Calculated properties

Calculations on Cs₃Cu₂Br₆ [I4/mmm] with r²SCAN yield a maximum atomic magnetic moment μ_max of 0.17 Bohr magnetons, a magnetic polarization J of 0.00 T, an abs((N_↑ − N_↓)/(N_↑ + N_↓)) at E_F of 0.00 % and an energy advantage of parallel spin alignment over the best alternative arrangement of -5 meV per magnetic atom.
With r²SCAN, we obtain for a (301)-oriented HfZr₄O surface [C2/c] a surface energy σ of 1.90 J/m2.
With r2SCAN+rVV10, we obtain for a (100)-oriented RbNbSBr₄ surface [C2] an E_vac − E_CBM (semilocal DFT) of 5.23 eV and a semilocal ionization energy of 7.10 eV.
With r2SCAN+rVV10, we obtain for SnSb₄Te₇ [P3̄m1] a heat of formation of -0.16 eV atom⁻¹. As measured, it has a formation enthalpy of -202.4 kJ/mol (powder, 298 K, EMF of concentration cells).
With r2SCAN+rVV10, we obtain for a neutral vacancy on the Te sublattice (V_Te) in hexagonal GeSb₄Te₇ a total magnetic moment change ΔM upon vacancy formation of 0.00 Bohr magnetons.
With evGW0, we obtain for chalcopyrite MgGeP₂ a calculated band gap of 2.40 eV. In experiments on MgGeP2 (sphalerite, F-43m), the band gap is 2.0 eV.
With r²SCAN, we obtain for Ti2FeRu3Rh2B2 [Pbam] a maximum atomic magnetic moment μ_max of 3.31 Bohr magnetons, a magnetic polarization J of 0.00 T, an abs((N_↑ − N_↓)/(N_↑ + N_↓)) at E_F of 0.00 % and an energy advantage of parallel spin alignment over the best alternative arrangement of -13 meV per magnetic atom. Experiment gives Ti2FeRu3Rh2B2 (P4/mbm) a saturation moment per atom of 0.17 μB (5 K, at 7 T).
With DD-RSH-CAM with spin-orbit coupling, we obtain for Cd5Te4Se [I-4] a calculated smallest vertical gap relative to the band gap E_g, both from DD-RSH-CAM of 0.00 eV.
With r²SCAN, we obtain for a (101̄0)-oriented Mn₆Si₂B surface [P6̄2m] a vacuum work function of 4.14 eV.
With r²SCAN, we obtain for Pd₄Cu₅Ge [P1̄] a H₂O adsorption energy using the regularized-restored SCAN (r²SCAN) functional of -0.41 eV, a NH₃ adsorption energy using the regularized-restored SCAN (r²SCAN) functional of -0.74 eV and a r²SCAN relative adsorption energy ΔΔE_ads(H₂O − NH₃) of 0.333 eV.
Calculations on a (010)-oriented Cu₂CdSiTeS₃ surface [Cm] with r²SCAN (remark: on (010), next to Cd, Cu and S) yield an energy of dissociatively adsorbed H₂ with adjacent fragments, using the r²SCAN functional of 0.01 eV.
With r²SCAN, we obtain for cubic PbTiO₃ a DOS effective mass of electrons m_de of 5.92 m_e, a density of states effective mass of holes m_dh of 1.13 m_e, a smallest vertical gap to the next band up among states near the conduction band edge of 0.00 eV, a smallest principal value of the conduction-band effective mass tensor of 0.76 m_e, a heaviest principal electron mass of 0.76 m_e and an energy separation between the CBM and the opposite-spin conduction band edge of 0.00 eV.